Calculated properties

the Na6CdGe2 (010) surface (C2/m) (10.4 Å film) was studied in PET-OMat-S (machine-learned potential), where its γ_surf equals 0.36 J/m2.
Within HSE, the K2AgVCl6 (10-10) surface (P-3m1) (5.9 Å film) is found to have a net magnetization of 0.20 μB/atom.
Within PBEsol+D3(BJ), InGaAl3Sb5 (Imm2) is found to have a CBM effective mass of 0.05 m₀.
A neutral Cr-on-Sb antisite in CrPt6Sb (P4/mmm) (32-atom cell) was studied in GGA-PBEsol, where its average nearest-neighbor outward relaxation at the defect site equals -0.050 Å and its largest displacement magnitude among host-lattice atoms equals 0.055 Å.
A Li-for-Au substitution in NiAs-type AuSn (1 in 16) was studied in PET-OMat-S (machine-learned potential), where its substitution energy equals -0.21 eV.
the UOs2 (10-10) surface (P63/mmc) (14.0 Å film) was studied in optPBE-vdW (remark: doubtful: it includes the strain energy of another functional's geometry), where its γ_surf equals 2.62 J/m2.
Within r²SCAN, the MgSc2Pt2 (100) surface (P4/mbm) (7.5 Å film) is found to have a workfunction of 3.38 eV.
Within HSE, the (110) surface of MgZrPd2 (P4/mmm) (9.1 Å film) (remark: doubtful: it includes the strain energy of another functional's geometry) is found to have a γ_surf of 1.24 J/m2.
A neutral missing Sr atom (site 2 of 2) in Sr2NiCu (R3m) (28-atom cell) was studied in r²SCAN, where its average DOS within approximately ±0.4 eV of the Fermi level equals 0.670 states/eV per atom.
Within LDA, the VRh2Ga (100) surface (I4/mmm) (7.8 Å film) is found to have a net magnetization of 0.20 μB/atom.
Ga substituting for Zn (site 3 of 3) in Zn3PBrI2 (Pm) (1 in 12) was studied in r²SCAN, where its cell spin magnetic moment equals 1 Bohr magnetons and its max. atomic spin moment m_s equals 0.241 Bohr magnetons.
RhNi2Al3 (P4/mmm) was studied in r2SCAN+rVV10, where its average DOS within approximately ±0.2 eV of the Fermi level equals 0.361 states/eV per atom.
Within MS-PBEl, TmAgSe2 (P212121) is found to have an average DOS within approximately ±0.4 eV of the Fermi level of 0.901 states/eV per atom, a spin polarization near the Fermi level of -64.54 % and a max. atomic spin moment m_s of 1.670 Bohr magnetons.
Within r²SCAN, ScPt2Zn3 (P6/mmm) is found to have a length of lattice vector a of 5.108 Å and a c of 4.276 Å.
Within r²SCAN, Sc substituting for Ca in Sr2CaAu2 (P4/mbm) (1 in 6) is found to have an average DOS within approximately ±0.4 eV of the Fermi level of 0.620 states/eV per atom.
Within GGA-PBEsol, a H-for-O substitution in ZrGeO4 (I41/amd) (1 in 24) (remark: doubtful) is found to have a cell spin magnetic moment of 0.407 Bohr magnetons and a max. atomic spin moment m_s of 0.047 Bohr magnetons.
The (001) surface of CeRu4Sn6 (I-42m) (9.7 Å film) was studied in HSE, where its γ_surf equals 1.49 J/m2.
Within GGA-PBEsol, Y2Cu2Se (P-6m2) is found to have a computed E_gap of 0.00 eV.
A sheet of C3N2H4I (C2/m) (2 layers) was studied in rVV10, where its computed E_gap equals 2.40 eV.
the AgGaTe2 (010) surface (P21/c) (8.2 Å film) was studied in HSE, where its conduction band minimum below the vacuum level equals 3.67 eV.
the SrAuAs (110) surface (I41md) (4.6 Å film) was studied in HSE03, where its conduction band minimum below the vacuum level equals 3.34 eV.
Within GAM, V substituting for Si in reidite (ZrSiO4) (I41/a) (1 in 4) (remark: doubtful: it includes the strain energy of another functional's geometry) is found to have a substitution energy of 1.97 eV.
the LaCoIrGe2 (100) surface (I-4m2) (4.1 Å film) was studied in r2SCAN+rVV10, where its average DOS within approximately ±0.2 eV of the Fermi level equals 0.742 states/eV per atom.
Experiment gives bulk AgSbS2 (miargyrite, monoclinic, Cc) a band gap of 1.72 eV (powder, diffuse reflectance spectroscopy). the AgSbS2 (001) surface (P2/c) (16.2 Å film) was studied in SCAN, where its computed min. direct gap equals 1.034 eV.